At the DFT-HSE06 level, high tridymite (O2Si) shows an effective mass of electrons of 0.60 m₀. As measured, O2Si (amorphous) has an electron mass of 0.5 m_e (film, tunnelling effective mass, thermally grown thin oxide, Fowler-Nordheim tunnelling). At the DFT-HSE06 level, BeO2Zn in I-42d shows a calculated bandgap of 4.57 eV. At the DFT-PBEsol level, VNi2Al in P4/mmm (-2% biaxial strain in the (001) plane) shows a volume of 11.5 Å^3/atom. According to DFT-r2SCAN, N4NbRuTi2 in P-6m2 has an E_f of -0.98 eV/atom. At the r2SCAN+D3(BJ) level, Sb4Se3 in R-3m shows a unit cell dimension a of 4.117 Å, a length of lattice vector c of 80.85 Å, a density ρ of 6.078 g/cm3 and a ⟨d_NN⟩ of 2.851 Å. According to DFT-r2SCAN, Co3Ni3Pt2 in R3m has a calculated bandgap of 0.00 eV. At the DFT-HSE06 level, GaInN5Sc3 in Imm2 ((001) in-plane biaxial strain of -3%) shows a longest Ga–X distance (X = first-shell neighbor) of 2.192 Å and an ε_⊥ (normal to the (001) plane) of 1.709 %. According to MS2, HfIrSi in P-62m (remark: doubtful: it includes the strain energy of another functional's geometry) has an E_f of -0.99 eV/atom. At the r2SCAN+D3(BJ) level, BiSb5Se6Te3 in P3m1 shows a calculated bandgap of 0.56 eV. At the HSEsol level, InY2Zn2 in P4/mbm shows a volume of 22.3 Å^3/atom. At the DFT-PBEsol level, Na2Zn2GeSn in P-6m2 (on the lattice of Sr2Zn2GeSn) shows a calculated bandgap of 0.00 eV. At the HSEsol level, C4H12Br4FeAs in F-43m (at 3 GPa) shows a magnetic moment of 0.23 μ_B/atom. At the r2SCAN+D3(BJ) level, C4H6N4O4 in R-3 (remark: doubtful: two programs disagree under rVV10) shows a length of lattice vector c of 6.316 Å. In experiments on it, a = 23.093, c = 6.603 Å (293 K, diffraction). At the PET-MAD-S 1.6 (machine-learned potential) level, Mg2TiSiN4 in Pmn21 (+1.5% biaxial strain in the (001) plane) shows a volume of 11.7 Å^3/atom. According to MS1, Cr3Si-type Mo3Pt ((001) in-plane biaxial strain of +1%) has a volume of 15.5 Å^3/atom. Experimentally, unstrained Mo3Pt (Pm-3n) has a volume of 15.50 Å³/atom (diffraction). At the DFT-PBEsol level, Ag2Se3Si in Cmc21 shows a B_0 of 54 GPa.